Ag2GeS3 (space group Cc, #9), +1% (010) biaxial strain by GGA-PBEsol -> wavenumber of the lowest-lying optical phonon at the Brillouin zone centre (negative if imaginary) 25.82 cm⁻¹
NiAs-type MgSe, -0.75% (0001) biaxial strain by AM05 -> atomic volume 20.6 Å3/atom
AuCd2Hf (space group F-43m, #216) by r²SCAN -> atomic volume 19.4 Å3/atom
Ge2PbSeTe2 (space group P3m1, #156) by HISS -> theoretical min. direct gap 1.180 eV
Ge3Se4Sn3Te2 (space group Cm, #8) by SOGGA -> atomic volume 25.0 Å3/atom
AgAu2Cu2 (space group C2/c, #15), +1.5% biaxial strain parallel to (001), zero out-of-plane strain by EAM (force field) -> wavenumber of the lowest-lying optical phonon at the Brillouin zone centre (negative if imaginary) 43.97 cm⁻¹
Ag8Ba2HgZn (space group P-6m2, #187) by r²SCAN -> E_form -0.19 eV atom⁻¹
AsB5N3P (space group Imm2, #44) by r2SCAN+SOC (remark: doubtful) -> hole effective mass mh* harmonically averaged over directions 0.285 m0
CuMg2Pt5 (space group I4/mmm, #139) by HSE -> DOS within ~0.2 eV of EF 0.468 states/eV per atom
Co4FeRh (space group Amm2, #38) by GGA-PBEsol -> E_form 0.05 eV atom⁻¹
NTa (space group P63/mmc, #194) by r2SCAN+rVV10 -> atomic volume 10.6 Å3/atom [experiment: volume 9.89 Å³/atom (diffraction)]
Cu2S3SeSiZn (space group Cm, #8) by r²SCAN -> atomic volume 18.6 Å3/atom